Computed values

formula  symmetry  case  method  calculated band gap Eg [eV]  experimental value
O6Si2SnZn  R3, no. 146  constrained to the SnZnGe2O6 lattice  DFT (LDA)  2.8  -
AlCo2Si  Fm-3m, no. 225  collinear AFM, moments changing sign from one (001) plane to the next  DFT-HSE06  0.0  -
C2F6Se  P21/m, no. 11  -  r2SCAN0  5.4  -
Ga5N4P  I-4m2  -  SG4  0.0  -
LiBiO2  P63/mmc  -  LDA+U  0.5  -
C4H12F4O2Se2Sn2  P-1  at 4 GPa  B1WC  4.6  -
Rh3IrAl4  P4/mmm  +2% biaxial strain in the (110) plane  DFT-HSE06  0.0  -
titanium oxyfluoride  P4/mmm, no. 123  -  DFT-HSE06  3.8  TiOF2 (cubic, Pm-3m): band gap = 2.97 eV (powder, UV-Vis diffuse reflectance)
AsGa2In3N4  I-4m2, no. 119  -  HSEsol  0.0  -
Al4Co5Mo2Ni  I4/mmm, no. 139  -  HSE12s  0.0  -
manganese(II) oxide  Cm, no. 8  -  DFT-PBEsol  0.0  MnO (Fm-3m): band gap = 3.9 eV
AgAlS2  Ama2  -  DFT (LDA)  0.2  AgAlS2 (chalcopyrite, I-42d): band gap = 3.13 eV